First-principles data

| compound | symmetry | lab value | functional | result |
|---|---|---|---|---|
| half-Heusler BiLiMg | - | - | the study of doping limits (r2SCAN, against HSE06's band edges) | n-type doping limit below the conduction-band bottom -0.10 eV; p-type doping limit above the valence-band top 0.06 eV |
| ScZr12In3 | P4/mmm | - | r²SCAN | density 6.81 g/cm³; energy above competing phases 29 meV/atom; cohesive energy 5.17 eV/atom; states at Fermi level 0.98 per eV per atom |
| C₄NbScZr₂ | Cmmm | - | r²SCAN | shear modulus 173 GPa; Young's modulus 416 GPa |
| Ti4ZnAl5 | P4/m | - | r²SCAN | shear modulus 85 GPa; Young's modulus 206 GPa |
| Ba₃Lu₂O₆ | I4/mmm | - | r2SCAN+rVV10 | volume 17.8 Å³/atom |
| LiMg₄O₁₆P₄Sc | P1̄ | - | r2SCAN+U, scaled to measurement | energy of Mn²⁺'s emission from r2SCAN+U 1.68 eV |
| rhombohedral C60 polymer (carbon) | - | C (Fd-3m): smallest direct gap 7.3 eV (ultraviolet reflectance with Kramers-Kronig analysis) | evGW0 from r2SCAN | least direct gap by evGW0 1.93 eV |
| Y2C electride | R-3m | - | r²SCAN | net magnetic moment 0.10 μB/atom |